| Crystal | Space group | Case | Theory | Remark | Result | observed |
|---|---|---|---|---|---|---|
| AgAlS2 | C2/c, no. 15 | - | DFT-PBEsol | doubtful: it relaxed to a cell whose proportions differ from the given one's by over 8% | cell volume per atom 20.3 A^3/atom | AgAlS2 (P3m1): volume 18.14 Å³/atom (diffraction) |
| CsLiCdO2 | C2/m | - | N12 | doubtful | hole effective mass mh* harmonically averaged over directions 2.768 m0 | - |
| CsPbO6I | P312, no. 149 | - | mBEEF | - | cell volume per atom 19.6 A^3/atom | - |
| BaCdOPo | P63mc, no. 186 | +1.5% biaxial strain in the (10-10) plane | DFT-HSE06 | - | calculated lowest direct band-gap energy E_dir 1.357 eV | - |